Calculated properties

compound  space group  system  method  remark  result  experiment
silicon diselenide (SiSe$_2$)  Ibam, No. 72  at p = 6 GPa  DFT-LDA  -  calculated minimum vertical band gap 1.312 eV  -
CaSn$_2$  P-3m1, No. 164  uniaxial strain ε = +3% along [11-20]  r²SCAN  without LO-TO splitting  highest-frequency Γ mode without LO–TO splitting 164 1/cm  -
Hf$_3$S$_5$Te  P3m1, No. 156  -  r2SCAN+rVV10  -  lowest zone-center optical phonon frequency (negative if imaginary) 18.19 1/cm  -
MgBe3H4F4  C2  -  r²SCAN  doubtful  harmonic mean of the directional hole effective masses 4.096 mₑ  -
Co$_2$Ni$_4$In$_2$BC  I4/mmm, No. 139  -  r²SCAN  -  electronic density of states near the Fermi level (within about 0.2 eV) 0.379 states/eV per atom; spin polarisation near the Fermi level -3.18 %; highest spin magnetic moment among all atomic sites 1.181 μ_B  -
wolframite-type gallium tantalate  -  uniaxial strain ε = -1% along [100]  HSE06+BSE  -  binding energy of the lowest Q = 0 exciton 0.508 eV; n(589 nm) with excitonic effects 2.266  -
ordered Ta$_{1.5}$Nb$_{0.5}$Mo  P4/mmm, No. 123  -  WC  -  calculated electronic band gap 0.00 eV  -
TiCu2Ag  P4mm  -  GGA-PBEsol  -  second-order elastic constant C$_{13}$ 135.2 GPa; second-order elastic constant C$_{33}$ 166.3 GPa; second-order elastic constant C$_{44}$ 84.78 GPa; Drude ħω_p (rms average over x, y and z) 5.185 eV; Drude plasma frequency for light polarized in the basal plane 5.491 eV; c-axis Drude plasma frequency 4.512 eV  -
BaZn$_2$AlSn  I4mm, No. 107  -  HSE  -  volume per atom 24.4 Å^3/atom  -
A7 phosphorus  -  -  PET-OMAD-S (machine-learned potential)  -  Voigt–Reuss–Hill shear modulus 76.03 GPa; E$_{VRH}$ 168.0 GPa; second-order elastic constant C$_{11}$ 206.5 GPa; second-order elastic constant C$_{12}$ 38.19 GPa; second-order elastic constant C$_{13}$ 23.84 GPa; second-order elastic constant C$_{33}$ 97.32 GPa  P (plastic crystal phase): shear modulus 1.8 GPa; P (white, I-43m): Young's modulus 4.61 GPa
rubidium orthovanadate (Rb$_3$VO$_4$)  I-42m, No. 121  using the K$_3$VO$_4$ cell parameters  GGA-PBEsol  -  lowest zone-center optical phonon frequency (negative if imaginary) -54.84 1/cm; average ε$_∞$ 2.899; n$_{avg}$ (long-wavelength limit, mean over directions) 1.703; birefringence (n$_e$ − n$_o$) 0.000  -
MnP-type nickel monosilicide  -  uniaxial strain ε = +1.5% along [010]  rev-vdW-DF2  -  volume per atom 12.1 Å^3/atom  unstrained NiSi (Pnma): volume 12.15 Å³/atom (diffraction)
InGa3AsSb3  Cm  at 6 GPa  r²SCAN  -  unit-cell parameter a 6.102 Å; lattice constant b 5.346 Å; lattice parameter c 10.54 Å; mass density 7.388 g cm⁻³; average nearest-neighbour interatomic distance 2.708 Å; minimum first-shell distance around Ga 2.593 Å  -
Zr2CSn MAX phase  P63/mmc  -  SevenNet-0 (machine-learned potential)  -  volume per atom 18.3 Å^3/atom  -
Ti2Ta5W  C2  -  DFT-LDA  doubtful: it includes the strain energy of another functional's geometry  energy relative to the composition-weighted average of TiW$_3$ and TiTa$_3$ in their Immm forms -13.89 meV atom⁻¹  -
MgZnSe2  P-4m2  2 + 2 superlattice  GGA-PBEsol  -  volume per atom 24.2 Å^3/atom  -
Ti$_3$Sn  Pm-3m, No. 221  -0.8% equibiaxial strain in (001)  HSE  -  volume per atom 17.7 Å^3/atom  -
FeIr2Rh2  Cm  -  r²SCAN  not the ground state  magnetic moment 0.77 Bohr magnetons per atom  -
MnAl$_2$Te$_4$  I-42m, No. 121  -  r2SCAN+rVV10  -  magnetic moment 0.00 Bohr magnetons per atom  -
Ta3ZrW2  P4/mmm  +1% uniaxial strain along [001]  HSE  -  lowest zone-center optical phonon frequency (negative if imaginary) 49.40 1/cm  -
Ni$_4$Se$_3$O  I-42m, No. 121  -  r2SCAN+rVV10  -  volume per atom 15.5 Å^3/atom  -
RbLaIn$_2$I$_6$  R3, No. 146  -  GGA-PBEsol  -  lowest zone-center optical phonon frequency (negative if imaginary) 22.13 1/cm; average ε$_∞$ 4.652; n$_{avg}$ (long-wavelength limit, mean over directions) 2.157  -
TiSi3C4  R3m  -  HSEsol  -  calculated electronic band gap 1.75 eV  -
BeCdZn$_2$Te$_4$  R3m, No. 160  -  r²SCAN  -  volume per atom 28.7 Å^3/atom  -